Formula  Symmetry  Functional  Remark  E$_f$ [eV atom⁻¹]  measured
ScPt$_4$Au  F$\bar{4}$3m  MACE-MPA-0 (machine-learned potential)  -  -0.57  -
Ag$_7$AuSn  Imm2  vdW-DF2  -  0.02  -
Ga$_2$PBi  I$\bar{4}$2d  SCAN  doubtful: it includes the strain energy of another functional's geometry  -0.17  -
In$_2$GaAlSe$_6$  C2/c  HSE06  -  -0.70  -
AgSn$_4$Se$_5$  I4/m  MACE-MPA-0 (machine-learned potential)  -  -0.38  -
RuNi2Cu2Al5  P4/mmm  PBEsol  -  -0.51  -
RbK₂PtO₄  No. 119  PBEsol  -  -1.07  -
Cs$_2$FeH$_4$  I4/mmm  r²SCAN  doubtful  0.04  -
Ga$_3$Al$_2$N$_2$SbP$_2$  Cm  PBEsol  -  -0.36  -
Sc$_4$HfAl$_2$  R$\bar{3}$m  optB88-vdW  doubtful: it includes the strain energy of another functional's geometry  -0.26  -
MoWSi$_3$C$_5$  Cm  MACE-MPA-0 (machine-learned potential)  -  0.19  -
ZrHf$_2$Se$_3$S$_3$  Cm  r2SCAN+D3(BJ)  -  -1.73  -
GeO2  C2/m  LDA  doubtful: it includes the strain energy of another functional's geometry  -2.00  GeO2 (hexagonal, P3121): formation enthalpy -537.6 kJ/mol
Ta$_4$Cr$_3$WN$_4$  I4mm  HSE06  -  -0.60  -
TiPtIn  P$\bar{6}$2m  PBEsol  -  -0.61  -
Sr$_2$Ni$_2$SnSi$_3$  Cm  SevenNet-0 (machine-learned potential)  -  -0.52  -
GaAl2As2Sb  Imm2  PBEsol  -  -0.29  -
BaLa$_3$Sr$_4$Zn$_2$  Amm2  SevenNet-l3i5 (machine-learned potential)  -  -0.06  -
Ta$_2$Co$_3$Cu$_3$  Cm  PET-OMat-S (machine-learned potential)  -  -0.04  -
Cd$_2$Hg$_4$S$_3$Se$_3$  Cm  HSE06  -  -0.44  -
SiSe2  P21/c  vdW-DF3-opt2  -  -0.43  SiSe2 (phase not stated): formation enthalpy -177.6 kJ/mol (single crystal, 298.15 K, fluorine combustion calorimetry)
HfZrTi$_2$Cu$_4$Si$_8$  I4mm  PET-OMAD-S (machine-learned potential)  -  -0.55  -
BaLaSi$_2$  Cmcm  MS-B86bl  doubtful: it includes the strain energy of another functional's geometry  -0.58  -
Cu2STe  I-42d  WC  doubtful: it includes the strain energy of another functional's geometry  -0.12  -
Ca$_4$Cu$_6$AlInSn$_8$  I$\bar{4}$2m  vdW-DF-cx  doubtful: it includes the strain energy of another functional's geometry  -0.34  -
SrLaSi$_3$  Cmcm  r²SCAN  -  -0.62  -
monoclinic lanthanum tantalate  -  SevenNet-0 (machine-learned potential)  -  -3.30  -
SrCaAg$_4$Al$_4$  Imma  PBEsol  -  -0.27  -
Fe2As2TeSe  P-1  r²SCAN  -  -0.18  -
dicopper tin trisulfide  Cc  SevenNet-0 (machine-learned potential)  -  -0.34  formation enthalpy -263.8 kJ/mol (powder, measured enthalpy of 2CuS + SnS reaction)
Al$_4$ZrTi$_2$O$_{12}$  R$\bar{3}$  MS1  doubtful: it includes the strain energy of another functional's geometry  -3.22  -
Cd$_2$SnSiP$_4$  Ama2  PBEsol  -  -0.10  -